Computed values

Q: What does DFT-r2SCAN give for CaAg2In in P4/mmm (remark: without LO-TO splitting)?
A: The highest-frequency Γ mode without LO–TO splitting is 197 cm⁻¹.

Task: estimate the DFT-PBEsol result for Nb3Sb in Pm-3n (at p = 4 GPa) (remark: without LO-TO splitting).
Answer: highest-frequency Γ mode without LO–TO splitting 259 cm⁻¹
In the lab, Nb3Sb (Pm-3n) at ambient pressure shows a highest zone-centre phonon of 264.6 cm⁻¹ (single crystal, 33 K, Raman scattering).

Q: What does r2SCAN+D3(BJ) give for ordered Hf0.5Ti0.5S3 in Pm (remark: without LO-TO splitting)?
A: The highest-frequency Γ mode without LO–TO splitting is 576 cm⁻¹.

Task: estimate the DFT-PBEsol result for CoAu5 in Cmmm (remark: not the ground state; without LO-TO splitting).
Answer: highest-frequency Γ mode without LO–TO splitting 166 cm⁻¹